First-principles data

1. trigonal S in #152, +2.25% biaxial strain in the (0001) plane: PBE+D3(BJ) perpendicular strain ε<sub>⊥</sub> along the (0001) normal -0.351 %
2. half-Heusler HfCoBi: WC enthalpy of formation -0.32 eV/atom
3. monoclinic ordered RuGe<sub>0.5</sub>Si<sub>0.5</sub> in #4, +1.5% uniaxial strain along [100]: MACE-MPA-0 (machine-learned potential) V/N 14.0 Å3/atom
4. tetragonal LaBiGa<sub>2</sub>O<sub>6</sub> in #121: DFT-PBEsol enthalpy of formation -2.14 eV/atom
5. orthorhombic Zr<sub>3</sub>GeO<sub>8</sub> in #47, +3% uniaxial strain along [010]: HSE06@PBE computed bandgap energy 2.99 eV
6. tetragonal SnO<sub>2</sub> in #137: PBEsol+SOC (remark: doubtful) hole eff. mass (directional harmonic avg.) 1.070 m₀
7. stishovite (SiO<sub>2</sub>) in #136, at 9 GPa: HSE03 computed bandgap energy 7.30 eV; vs lab value: SiO2 (P42/mnm) at ambient pressure: optical gap = 8.75 eV (single crystal, 290 K, optical absorption threshold)
8. Al4P3Sb in Cm, on the lattice of Ga4P3Sb: GFN1-xTB (tight binding) (remark: without LO-TO splitting) maximum zone-center phonon frequency (no LO-TO splitting) 363 cm⁻¹